First-principles data

We ran GGA-PBEsol on Fe7Au9 (space group I4/mmm) (remark: not the ground state) and found that its heat of formation is 0.24 eV atom⁻¹. When Ba2Pd6GaAs (space group R-3m) (-1% uniaxial strain along [0001]) is calculated with GGA-PBEsol (remark: doubtful: the average over energy may be far from the value at the Fermi level itself, and can even change the other way), the N(E) within ~0.2 eV of E_F is 0.315 states/eV per atom. We ran r²SCAN on Ca2Sc2O5 (space group C2/m) and found that its average distance from the Ca site to its 7 nearest neighbors is 2.451 Å. We ran MACE-MPA-0 (machine-learned potential) on Ag4In3 (space group I4mm) (remark: doubtful: it relaxed to a cell whose proportions differ from the given one's by over 8%) and found that its average volume per atom is 21.1 A^3/atom. We ran GGA-PBEsol on MgCdCoAs2O8 (space group P1) (remark: doubtful) and found that its hole eff. mass (directional harmonic avg.) is 4.970 mₑ. When Ga2AlN3 (space group Cm) (Cm-ordered, unlike-pair fraction 39%) is calculated with GGA-PBEsol, the E_rel (reference: Cm ordering, 44% unlike pairs) is -0.830 meV atom⁻¹. We ran HSE on KSiO2H (space group Cmcm) (remark: doubtful: it relaxed to a cell whose proportions differ from the given one's by over 8%) and found that its computed direct band gap is 6.165 eV. In experiments on K2GeF6 (P-3m1), the formation enthalpy is -2603 kJ/mol (at 298 K, by solution calorimetry). When cubic potassium fluorogermanate is calculated with SevenNet-l3i5 (machine-learned potential), the heat of formation is -2.80 eV atom⁻¹. We ran mBJ on InAl2As3 (space group Cm) (ordered Imm2 structure) and found that its median photon energy hν for optical transitions is 4.673 eV. We ran r²SCAN on MgV2TaO6 (space group R3) and found that its average volume per atom is 10.7 A^3/atom. When VMoB3 (space group Cmcm) is calculated with GGA-PBEsol, the average volume per atom is 8.7 A^3/atom. We ran AM05 on FeIr2Al3 (space group P4/mmm) and found that its magnetic moment is 0.02 μB/atom. We ran GGA-PBEsol on Ta3Zn (space group Pm-3n) and found that its crystallographic density D_x is 15.10 g cm⁻³, its avg. NN distance r_NN is 2.633 Å, its lattice parameter a is 5.115 Å and its average distance from the Zn site to its 12 nearest neighbors is 2.859 Å. When CuAgSbO3 (space group Pc) (with the lattice vectors of CuAgBiO3) is calculated with r²SCAN, the CBM effective mass is 1.18 mₑ. When Na2YLaTe4 (space group P2/m) is calculated with GGA-PBEsol, the bulk modulus B_0 is 30 GPa. When Cu7Pb (space group I4/mmm) is calculated with GGA-PBEsol, the crystallographic density D_x is 10.38 g cm⁻³, the avg. NN distance r_NN is 2.529 Å, the lattice parameter a is 3.835 Å, the c-axis lattice parameter is 14.19 Å and the average distance from the Cu site to the atoms in its nearest-neighbour shell is 2.675 Å.